Calculated properties

Calculations on the (110) surface of NiTaO4 [I41md] (7.0 Å film) with r2SCAN meta-GGA yield a net magnetic moment μ of 0.17 μ_B/atom.

With DFT (PBEsol), we obtain for the (100) surface of tetragonal Sc4FeRh3 [No. 139] (6.7 Å film) a net magnetic moment μ of 0.16 μ_B/atom.

Calculations on the (0001) surface of trigonal Ti3Pd4In2 [No. 164] (8.5 Å film) with PBEsol+SOC (remark: doubtful) yield a net magnetic moment μ of 0.00 μ_B/atom.

With HSE06 hybrid DFT, we obtain for the (110) surface of FeCo5 [P4/mmm] (6.9 Å film) (remark: doubtful: the cells may be in different spin or electronic states, so their differences needn't come from the stated change) a net magnetic moment μ of 2.11 μ_B/atom.

Calculations on the (100) surface of Zr2VSi2 [P4/mbm] (9.9 Å film) with SOGGA yield a net magnetic moment μ of 0.36 μ_B/atom.

Calculations on the (10-10) surface of hexagonal UAu2 [No. 191] (12.4 Å film) with GAM (remark: not the ground state) yield a net magnetic moment μ of 1.21 μ_B/atom.

Calculations on CeAl [Cmcm] with HSE06 hybrid DFT yield a net magnetic moment μ of 0.51 μ_B/atom. Experiment gives it a saturation moment per atom of 0.8 μB (in a saturating field, 2 K, magnetisation at 140 kOe).

Calculations on the (11-20) surface of trigonal CoAg [No. 156] (5.4 Å film) with HSE06 hybrid DFT (remark: doubtful: the cells may be in different spin or electronic states, so their differences needn't come from the stated change) yield a net magnetic moment μ of 1.02 μ_B/atom.

With vdW-DF-cx, we obtain for LaMnSbO6 [P312] a net magnetic moment μ of 0.33 μ_B/atom.

Calculations on the (110) surface of Fe5Sb4 [I4/m] (13.1 Å film) with r2SCAN meta-GGA yield a net magnetic moment μ of 1.31 μ_B/atom.

Calculations on FeZn3 [I4/mmm] with DFT (PBEsol) yield a net magnetic moment μ of 0.32 μ_B/atom.

With DFT (PBEsol), we obtain for the (10-10) surface of hexagonal Mn2Ge [No. 189] (11.1 Å film) a net magnetic moment μ of 1.85 μ_B/atom.

Calculations on the (11-20) surface of trigonal Co4PdNi [No. 156] (3.8 Å film) with HSE06 hybrid DFT (remark: doubtful: the run may have ended in a false, metastable or unconverged electronic or spin state) yield a net magnetic moment μ of 1.51 μ_B/atom.

With DFT (PBEsol), we obtain for the (10-10) surface of CoAl5 [P-3m1] (9.7 Å film) a net magnetic moment μ of 0.06 μ_B/atom.

With DFT (PBEsol), we obtain for the (010) surface of orthorhombic Co4Pt3Ni [No. 71] (3.7 Å film) a net magnetic moment μ of 1.25 μ_B/atom.

With BEEF-vdW, we obtain for the (100) surface of orthorhombic KScRu2O6 [No. 44] (8.4 Å film) (remark: doubtful: the run may have ended in a false, metastable or unconverged electronic or spin state) a net magnetic moment μ of 0.29 μ_B/atom.